DFT results

At the PBE level, NiAs-type PtSn shows a density of states within about 0.2 eV of the Fermi level of 0.383 states/eV per atom and a mean Fermi velocity of 10.01 10⁵ m/s.
At the revPBE level, cubic magnesium stannide (at 3 GPa) (remark: doubtful) shows a density of states within about 0.2 eV of the Fermi level of 0.059 states/eV per atom.
At the PBEsol level, Ta₂W₃ in R-3m shows a density of states within about 0.2 eV of the Fermi level of 0.402 states/eV per atom, a Drude plasma energy (mean over directions) of 6.197 eV, a Drude plasma energy (in the basal plane) of 6.391 eV, a Drude plasma energy (along c) of 5.788 eV, a resistivity times mean free path, ρλ (mean over directions) of 10.82 10⁻¹⁶ Ω m² and a resistivity times mean free path, ρλ (in the basal plane) of 10.29 10⁻¹⁶ Ω m².
At the PBEsol level, NbRuRhCu in P4mm (on the lattice of NbRuRhAl) shows a density of states within about 0.2 eV of the Fermi level of 0.670 states/eV per atom, a mean Fermi velocity of 3.466 10⁵ m/s, a Drude plasma energy (mean over directions) of 4.282 eV, a Drude plasma energy (in the basal plane) of 4.798 eV, a Drude plasma energy (along c) of 2.995 eV and a resistivity times mean free path, ρλ (mean over directions) of 13.14 10⁻¹⁶ Ω m².
According to r2SCAN, B2 ScAg (at 7.5 GPa) has a density of states within about 0.2 eV of the Fermi level of 0.677 states/eV per atom, a mean Fermi velocity of 5.383 10⁵ m/s, a Drude plasma energy (mean over directions) of 5.564 eV and a resistivity times mean free path, ρλ (mean over directions) of 9.537 10⁻¹⁶ Ω m².
According to WC, In₂NAs in P-4m2 (remark: doubtful) has a density of states within about 0.2 eV of the Fermi level of 0.138 states/eV per atom.
At the PBEsol level, HfNb2N3 in I4/mmm (remark: doubtful) shows a density of states within about 0.2 eV of the Fermi level of 0.407 states/eV per atom.
At the r2SCAN level, Hf2Ge in I4/mcm (+2.4% biaxial strain in the (001) plane, other dimensions held) (remark: doubtful: the k-mesh, or the interpolation on it, may be too coarse) shows a density of states within about 0.2 eV of the Fermi level of 0.299 states/eV per atom.
According to PBE, Ti₂CIn MAX phase has a density of states within about 0.2 eV of the Fermi level of 0.316 states/eV per atom.
At the LAK level, hcp technetium in P6₃/mmc shows a density of states within about 0.2 eV of the Fermi level of 1.031 states/eV per atom and a mean Fermi velocity of 5.167 10⁵ m/s.
According to r2SCAN, B1 niobium carbide (at 1.5 GPa) has a density of states within about 0.2 eV of the Fermi level of 0.351 states/eV per atom, a mean Fermi velocity of 8.483 10⁵ m/s, a Drude plasma energy (mean over directions) of 7.695 eV and a resistivity times mean free path, ρλ (mean over directions) of 7.135 10⁻¹⁶ Ω m².
At the rSCAN level, LaAg in Pm-3m shows a density of states within about 0.2 eV of the Fermi level of 0.884 states/eV per atom and a mean Fermi velocity of 5.189 10⁵ m/s.
According to optB86b-vdW, ScCu2 in I4/mmm has a density of states within about 0.2 eV of the Fermi level of 0.389 states/eV per atom and a mean Fermi velocity of 5.015 10⁵ m/s.
According to r2SCAN, alpha-tantalum (+1.5% biaxial strain in the (001) plane) has a density of states within about 0.2 eV of the Fermi level of 1.275 states/eV per atom, a mean Fermi velocity of 6.048 10⁵ m/s, a Drude plasma energy (mean over directions) of 8.713 eV, a Drude plasma energy (in the basal plane) of 8.572 eV, a Drude plasma energy (along c) of 8.988 eV and a resistivity times mean free path, ρλ (mean over directions) of 4.397 10⁻¹⁶ Ω m². Measurements on unstrained Ta (Im-3m) find a plasma energy of 6.2 eV and a plasma energy of 7.2 eV (295 K, Drude fit).
According to PW91, ordered In₀.₅Ga₀.₅SbN₂ in I-4 has a density of states within about 0.2 eV of the Fermi level of 0.374 states/eV per atom.
According to LDA, ZrPd₂Si₂ in I4/mmm (on the lattice of ZrNi2Si2) has a density of states within about 0.2 eV of the Fermi level of 0.507 states/eV per atom.
At the PBE level, tantalum nitride in P-62m (at 3 GPa) shows a density of states within about 0.2 eV of the Fermi level of 0.090 states/eV per atom.
At the PBEsol level, hcp rhenium in P6₃/mmc shows a density of states within about 0.2 eV of the Fermi level of 0.846 states/eV per atom, a mean Fermi velocity of 5.508 10⁵ m/s, a shear modulus (Hill average) of 184.6 GPa, a Young's modulus (Hill average) of 480.3 GPa, an elastic constant C11 of 657.3 GPa and an elastic constant C12 of 305.6 GPa. In the lab, it shows a shear modulus of 179 GPa (hcp, 298 K), a Young's modulus of 463 GPa (hcp), a C11 of 616 GPa (hcp) and a C12 of 277 GPa (hexagonal, single crystal, 293 K, ultrasonic).
At the rev-vdW-DF2 level, rock-salt yttrium monoselenide in Fm-3m shows a density of states within about 0.2 eV of the Fermi level of 0.494 states/eV per atom and a mean Fermi velocity of 8.533 10⁵ m/s.
At the PBEsol level, NbZrN₂ in P4/nmm (on the lattice of HfZrN2) shows a density of states within about 0.2 eV of the Fermi level of 0.388 states/eV per atom.
At the PBE level, B2 ScRu (-1% biaxial strain in the (001) plane) shows a density of states within about 0.2 eV of the Fermi level of 0.926 states/eV per atom, a mean Fermi velocity of 5.179 10⁵ m/s, an energy relative to the unstrained cell of 2.588 meV/atom and a mean in-plane stress, positive in tension of -2.608 GPa.
At the PBEsol level, 3R-CaSi2 in R-3m (+2.4% uniaxial strain along [11-20], other dimensions held) shows a density of states within about 0.2 eV of the Fermi level of 0.248 states/eV per atom, a mean Fermi velocity of 4.193 10⁵ m/s, a Drude plasma energy (mean over directions) of 2.478 eV, a resistivity times mean free path, ρλ (mean over directions) of 39.11 10⁻¹⁶ Ω m², an energy relative to the unstrained cell of 4.830 meV/atom and a uniaxial stress, positive in tension of 2.928 GPa.
At the revPBE level, W₃Ru in Pm-3m shows a density of states within about 0.2 eV of the Fermi level of 0.998 states/eV per atom and a mean Fermi velocity of 5.618 10⁵ m/s.
At the WC level, AlB2-type yttrium diboride (-0.75% biaxial strain in the (10-10) plane) shows a density of states within about 0.2 eV of the Fermi level of 0.327 states/eV per atom, a mean Fermi velocity of 5.991 10⁵ m/s, an energy relative to the unstrained cell of 1.882 meV/atom and a mean in-plane stress, positive in tension of -3.276 GPa.